DFT results

Fe2 Li1 Na1 O12 Si4 [C2] by r²SCAN+U -> shear modulus 68 GPa, Young's modulus 172 GPa
ordered ReSe0.5S1.5 [P-1] by r2SCAN -> shear modulus 28 GPa, Young's modulus 69 GPa
MnCoCuGe2 (manganese cobalt copper germanide) [Pmma] by r2SCAN -> shear modulus 73 GPa, Young's modulus 186 GPa
FeNi7 intermetallic [P4/mmm] by r2SCAN -> shear modulus 104 GPa, Young's modulus 269 GPa
Fe5Ge2 (iron germanide) [R-3m] by r²SCAN+rVV10 -> shear modulus 63 GPa, Young's modulus 166 GPa
CsNaZn3O4 (cesium sodium zinc oxide) [Cm] by r2SCAN -> shear modulus 41 GPa, Young's modulus 106 GPa
B1 manganese(II) oxide by r²SCAN+U -> shear modulus 68 GPa, Young's modulus 179 GPa [experiment: shear modulus = 68.49 GPa (rock salt, single crystal, 296 K, Hill average from single-crystal constants, ultrasonic pulse), Young's modulus = 173 GPa (cubic, 293 K, polycrystal average from single-crystal data)]
YNiAl2 intermetallic [Cmcm] by r2SCAN -> shear modulus 64 GPa, Young's modulus 158 GPa
BaCuScS3 (barium copper scandium sulfide) [Cmcm] by r2SCAN -> shear modulus 39 GPa, Young's modulus 98 GPa
As4 Se8 Si1 [F-43m] by r²SCAN+rVV10 -> shear modulus 8 GPa, Young's modulus 23 GPa
L12 Co3Pt by r2SCAN -> shear modulus 101 GPa, Young's modulus 260 GPa
MnPdGe [P-62m] by r2SCAN -> shear modulus 36 GPa, Young's modulus 98 GPa
Fe3(SO4)4·2H2O [P2_1/c] by r²SCAN+U -> shear modulus 39 GPa, Young's modulus 94 GPa
C2 Mg1 O6 Sr1 [R-3] by r2SCAN -> shear modulus 38 GPa, Young's modulus 100 GPa
beta1-NiZn by r2SCAN -> shear modulus 71 GPa, Young's modulus 186 GPa
Al1 N3 Si1 Sr1 [Cc] by r2SCAN -> shear modulus 102 GPa, Young's modulus 255 GPa
Ni7Si [Fm-3m] by r2SCAN -> shear modulus 104 GPa, Young's modulus 271 GPa
Bi12SnO20 (bismuth tin oxide) [I23] by r2SCAN -> shear modulus 34 GPa, Young's modulus 85 GPa
iron phosphate-II by r²SCAN+U -> shear modulus 73 GPa, Young's modulus 180 GPa
MoPt2Si3 [Pmc21] by r2SCAN -> shear modulus 103 GPa, Young's modulus 265 GPa
Mg3InN (magnesium indium nitride) [Pm-3m] by r2SCAN -> shear modulus 50 GPa, Young's modulus 124 GPa
rock-salt scandium bismuthide by r²SCAN+rVV10 -> shear modulus 37.6 GPa, Young's modulus 94.8 GPa
EuNiIn4 intermetallic [Cmcm] by r2SCAN -> shear modulus 33.9 GPa, Young's modulus 86 GPa
SrV4O9 (strontium vanadium oxide) [P4/n] by r2SCAN -> shear modulus 39 GPa, Young's modulus 95 GPa
Ga2 S1 Se2 [Imm2] by r²SCAN+rVV10 -> shear modulus 24 GPa, Young's modulus 60 GPa
zinc-blende mercury sulfide by r²SCAN+rVV10 -> shear modulus 13 GPa, Young's modulus 36.6 GPa
cubic SrTiO3 [Pm-3m] by r2SCAN -> shear modulus 122 GPa, Young's modulus 302 GPa [experiment: shear modulus = 116.8 GPa, Young's modulus = 285 GPa]
α-beryllium nitride by r2SCAN -> shear modulus 201 GPa, Young's modulus 465 GPa
C1 N3 Ti6 [P2_1/m] by r2SCAN -> shear modulus 121 GPa, Young's modulus 306 GPa
MgMn6P4 (magnesium manganese phosphide) [P-6m2] by r2SCAN -> shear modulus 87 GPa, Young's modulus 210 GPa
Mg3GaN [Pm-3m] by r2SCAN -> shear modulus 59 GPa, Young's modulus 143 GPa
sulvanite copper niobium sulfide [P-43m] by r²SCAN+rVV10 -> shear modulus 29 GPa, Young's modulus 71 GPa